Compound	Symmetry	measured	Theory	Average volume per atom [Å³ per atom]
TiCuAl5	Cm	-	SevenNet-0 (machine-learned potential)	15.7
BaSrLaTaO6	Cm	-	DFT-HSE06	15.6
YCuAl	P-62m	-	PET-OMat-S (machine-learned potential)	19.1
Sr4Cd2Bi3Sb	Cm	-	DFT-HSE06	35.2
K2CaBr4	C2/m	-	DFT (LDA)	30.1
Cs2AgCuBr5Cl	I4mm	-	DFT-r2SCAN	31.3
RbMgAs	P4/nmm	-	DFT-HSE06	28.8
Co5Cu7	Cmmm	-	MACE-MPA-0 (machine-learned potential)	11.5
Zn4Si3GeAs8	C2	-	DFT-r2SCAN	21.9
hexagonal GaP	-	GaP (F-43m): volume 20.24 Å³/atom (diffraction)	DFT-r2SCAN	20.2
TiCu2Ag6	Immm	-	EAM (force field)	16.2
Y3Au3Ag3InGa2	Imm2	-	DFT-r2SCAN	20.0
Na2TlPS4	I-42m	-	DFT-HSE06	25.4
La2Lu4IrTe2	Amm2	-	DFT-HSE06	28.1
Pt2CuZn	R-3m	-	DFT-r2SCAN	14.0
AgPSe	Pnma	-	DFT-PBEsol	22.0
In2B2PSb3	P-4m2	-	DFT-r2SCAN	23.8
SrCa2Zn8Ga	R-3m	-	DFT-HSE06	19.8
Mo3Al2C	P4132	-	DFT-PBEsol	13.2
Ag2Al	C2/c	-	DFT-PBEsol	16.1
Ca2LaCu4Ga2	C2/m	-	PET-OMat-S (machine-learned potential)	20.5
BaZnS2	P42/m	-	DFT-r2SCAN	32.1
Ca3CuGa3Sn2	P-62m	-	DFT-PBEsol	22.1
LuZn2	Imma	-	DFT-r2SCAN	18.5